{"compound": "Rb3SeF", "space_group": "Pm-3m", "method": "AFQMC on cohesion (with the RPA's size correction)", "cohesive energy by AFQMC [eV per atom]": 3.065, "share of the cohesive energy that comes from correlation [%]": 35}
{"compound": "HfAsTe", "space_group": "Immm", "method": "r2SCAN+rVV10", "energy of formation [eV per atom]": -0.93}
{"compound": "orthorhombic I", "space_group": "#64", "method": "r2SCAN+rVV10", "density [g/cm³]": 5.14, "energy above competing phases [meV/atom]": 1, "cohesive energy [eV/atom]": 1.42, "lab value": "density = 4.93 g/cm³ (orthorhombic, 293 K), cohesive energy = 1.11 eV per atom (298 K)"}
{"compound": "Gd3InO6", "space_group": "Ia-3", "method": "HSE06", "volume [Å³ per atom]": 15.1}
{"compound": "NO3Ti4", "space_group": "#221", "method": "r²SCAN", "shear modulus [GPa]": 110, "Young's modulus [GPa]": 285}
{"compound": "AsRuTe", "space_group": "#14", "method": "QSGW", "least direct gap by QSGW [eV]": 1.61}
{"compound": "BiFNb2O6", "space_group": "#74", "method": "r²SCAN", "density [g/cm³]": 5.91, "cohesive energy [eV/atom]": 5.82}
{"compound": "CMgN2", "space_group": "#166", "method": "r2SCAN+rVV10", "energy of formation [eV per atom]": -0.79, "lab value": "formation enthalpy = -60.3 kcal/mol (298 K)"}
{"compound": "Mn5B3", "space_group": "I4/mcm", "system": "(103) surface", "method": "r²SCAN", "surface energy [J/m²]": 2.50}
{"compound": "Nd6O12Ru", "space_group": "#148", "method": "r²SCAN", "remark": "4f moments left out", "net moment [μB per atom]": 0.11}
{"compound": "FeO6SbTi", "space_group": "#102", "method": "spin-polarised G0W0 from r2SCAN", "margin from the conduction edge up to the lowest empty d level by G0W0 from r2SCAN [eV]": 0.00}
{"compound": "fayalite (Fe2O4Si)", "method": "r2SCAN+U", "volume [Å³ per atom]": 11.1, "lab value": "volume = 10.96 Å³/atom (296 K, diffraction)"}
{"compound": "Bi4Ca8H2O", "space_group": "#139", "method": "r2SCAN+rVV10", "shear modulus [GPa]": 33, "Young's modulus [GPa]": 80}
{"compound": "AuPb2Sr2", "space_group": "#12", "system": "(001)-oriented surface", "method": "r²SCAN", "surface energy [J/m²]": 0.54}
{"compound": "CuScSe2", "space_group": "C2/m", "system": "(201) surface", "method": "r2SCAN+rVV10", "surface energy [J/m²]": 0.50}
{"compound": "In2Sb2Te5", "space_group": "P-3m1", "method": "the RPA on formation and cohesion (on r2SCAN's orbitals)", "remark": "from fcc In", "formation energy by the RPA [eV per atom]": -0.166}
{"compound": "AsBePSi", "space_group": "#9", "method": "r2SCAN+rVV10", "bulk modulus [GPa]": 93}
{"compound": "CoTaTe2", "space_group": "#14", "system": "(100)-oriented surface", "method": "r2SCAN+rVV10", "work function [eV]": 4.59}
{"compound": "Bi2O10S3", "space_group": "#15", "method": "HSE06", "computed least direct gap [eV]": 5.02, "density [g/cm³]": 5.14, "energy above competing phases [meV/atom]": 73}
{"compound": "double perovskite Ca2CoO6Te", "method": "r2SCAN+U", "volume [Å³ per atom]": 11.8}
{"compound": "Li2SnSrTe4", "space_group": "#121", "method": "r2SCAN+rVV10", "energy of formation [eV per atom]": -1.00}
{"compound": "BaBe2N2", "space_group": "#140", "method": "AFQMC on cohesion (with the RPA's size correction)", "cohesive energy by AFQMC [eV per atom]": 4.87, "share of the cohesive energy that comes from correlation [%]": 36}
{"compound": "C4F12O5Sb2", "space_group": "#15", "system": "(10-1)-oriented surface", "method": "r2SCAN+D4", "surface energy [J/m²]": 0.08}
{"compound": "FeGeSc", "space_group": "#189", "method": "r²SCAN", "volume [Å³ per atom]": 16.4}